- paraelectric lithium metaniobate [R-3c], +3% biaxial strain in the (0001) plane: HSE06@PBE calculated band gap 4.46 eV [experiment: unstrained LiNbO3 (R3c): band gap 4.0 eV (approximate value)]
- FeBN2 [P-6m2]: rev-vdW-DF2 density of states within about 0.2 eV of the Fermi level 0.445 states/eV per atom, mean Fermi velocity 3.100 10⁵ m/s
- MgMn6Sn6 [P6/mmm]: DFT-PBE density 7.676 g/cm³, mean distance to the nearest neighbour 2.754 Å, lattice constant a 5.445 Å, lattice constant c 8.983 Å, mean distance from the Mg site to its 20 nearest neighbours 3.347 Å [experiment: a = 5.517, c = 9.032 Å (powder, X-ray diffraction)]
- KLaIrO4 [I4mm], +1.5% biaxial strain in the (110) plane: WC density of states within about 0.2 eV of the Fermi level 0.531 states/eV per atom